Calculated properties

Calculations on Mg2SnSiO6 in R3 with MACE-MPA-0 (machine-learned potential) yield a lowest optical phonon at the zone centre (negative if imaginary) of 190.3 cm⁻¹.

Calculations on Ba2OTe in P3m1, no. 156 (at a pressure of 3 GPa) with SevenNet-0 (machine-learned potential) yield a lowest optical phonon at the zone centre (negative if imaginary) of 30.43 cm⁻¹.

Calculations on ordered Sn0.5Si0.5O2 in P321, no. 150 with DFT-PBEsol yield a lowest optical phonon at the zone centre (negative if imaginary) of -72.00 cm⁻¹, a mean electronic relative permittivity of 2.575, a long-wavelength refractive index (mean over directions) of 1.605 and a birefringence (extraordinary less ordinary index) of -0.045.

Calculations on Zr2CN in P4/mmm, no. 123 (under uniaxial strain of -3% in the [001] direction) with MACE-MPA-0 (machine-learned potential) yield a lowest optical phonon at the zone centre (negative if imaginary) of 183.0 cm⁻¹.

With PET-MAD-S 1.6 (machine-learned potential), we obtain for Mg2PbP2 in P-4m2 a lowest optical phonon at the zone centre (negative if imaginary) of 79.74 cm⁻¹.

With PBE+D3(BJ), we obtain for YOI in P4/nmm, no. 129 a lowest optical phonon at the zone centre (negative if imaginary) of 55.25 cm⁻¹, a mean electronic relative permittivity of 4.920, a long-wavelength refractive index (mean over directions) of 2.218 and a birefringence (extraordinary less ordinary index) of -0.185.

Calculations on orthorhombic BaF2 in Pnma with DFT-PBEsol yield a lowest optical phonon at the zone centre (negative if imaginary) of 38.20 cm⁻¹, a mean electronic relative permittivity of 2.628 and a long-wavelength refractive index (mean over directions) of 1.621. When BaF2 (Pnma) is measured, the refractive index is 1.518 (9-coordinated Ba, at 589 nm, mean over crystal directions if anisotropic). When BaF2 (fluorite, Fm-3m) is measured, the electronic permittivity is 2.17 (298 K).

Calculations on w-BN in P6_3mc, no. 186 (under uniaxial strain of +3% in the [11-20] direction) with r2SCAN+D4 yield a lowest optical phonon at the zone centre (negative if imaginary) of 484.2 cm⁻¹ and a mean electronic relative permittivity of 4.480. Measurements on unstrained BN (cubic) find an electronic permittivity of 4.5 (polycrystal, 298 K, hot-pressed compact of crystallites, infrared reflectivity oscillator analysis).

With SevenNet-0 (machine-learned potential), we obtain for ordered HgSe0.5Te0.5 in P3m1, no. 156 (under uniaxial strain of +3% in the [11-20] direction) a lowest optical phonon at the zone centre (negative if imaginary) of 16.05 cm⁻¹.

With DFT-PBEsol, we obtain for MgZnH3F in Amm2 a lowest optical phonon at the zone centre (negative if imaginary) of 45.51 cm⁻¹.

With DFT-PBEsol, we obtain for Mg3SSeTe in P3m1, no. 156 a lowest optical phonon at the zone centre (negative if imaginary) of 22.60 cm⁻¹, a mean electronic relative permittivity of 4.977 and a long-wavelength refractive index (mean over directions) of 2.231.

Calculations on fluorite CaF2 with DFT-r2SCAN yield a lowest optical phonon at the zone centre (negative if imaginary) of 263.2 cm⁻¹, a mean electronic relative permittivity of 2.191, a long-wavelength refractive index (mean over directions) of 1.480 and a birefringence (extraordinary less ordinary index) of 0.000. As measured, CaF2 (Fm-3m) has an electronic permittivity of 2.04 and a refractive index of 1.43 (fluorite, at 1000 nm). As measured, CaF2 (Fm-3m) has a size of the birefringence of 0.0025 (evaporated film, from columnar microstructure, optic axis normal to film).

With SevenNet-0 (machine-learned potential), we obtain for Y2CoSn8 in P4/mmm, no. 123 a lowest optical phonon at the zone centre (negative if imaginary) of 19.94 cm⁻¹.

Calculations on ZrV3Si4 in Pm, no. 6 with PET-MAD-S 1.6 (machine-learned potential) yield a lowest optical phonon at the zone centre (negative if imaginary) of 168.5 cm⁻¹.

Calculations on YAlO3 in R-3c, no. 167 ((0001)-plane biaxial strain: -0.5%) with DFT-PBEsol yield a lowest optical phonon at the zone centre (negative if imaginary) of -31.62 cm⁻¹, a mean electronic relative permittivity of 4.277, a long-wavelength refractive index (mean over directions) of 2.068 and a birefringence (extraordinary less ordinary index) of -0.045. As measured, unstrained YAlO3 (Pnma) has a size of the birefringence of 0.017 (single crystal, at 589 nm). As measured, unstrained YAlO3 (orthorhombic distorted perovskite (Pbnm), Pnma) has an electronic permittivity of 3.677 (single crystal, along a, 300 K, spectroscopic ellipsometry). As measured, unstrained YAlO3 (perovskite) has a refractive index of 1.94 (emission peak 347 nm).

Calculations on CdMnSeTe in I-4m2 with MACE-MPA-0 (machine-learned potential) (remark: not the ground state) yield a lowest optical phonon at the zone centre (negative if imaginary) of 29.61 cm⁻¹.